Experiment gives Sc2O3 (Ia-3) a formation enthalpy of -1906 kJ/mol (C-type). Calculations on cubic scandia [Ia3̄] with r²SCAN+rVV10//rev-vdW-DF2 (remark: not checked against measurements; counts from a magnetic state of an element, which rev-vdW-DF2 finds nonmagnetic) yield an E_f of -3.92 eV per atom.
In experiments on V2O5 (Pmmn), the formation enthalpy is -373 kcal/mol (298 K). Calculations on alpha-vanadium(V) oxide with r²SCAN+rVV10//rev-vdW-DF2 (remark: not checked against measurements; has imaginary modes) yield an E_f of -2.49 eV per atom.
In experiments on Ti2N (P42/mnm), the formation enthalpy is -397.4 kJ/mol (handbook value quoted as experimental). With rev-vdW-DF2, we obtain for ε-dititanium nitride (remark: not checked against measurements) an E_f of -1.43 eV per atom.
Calculations on TiP-type hafnium phosphide with optB88-vdW//rev-vdW-DF2 (remark: not checked against measurements) yield an E_f (from solid Hf and black phosphorus) of -1.33 eV per atom.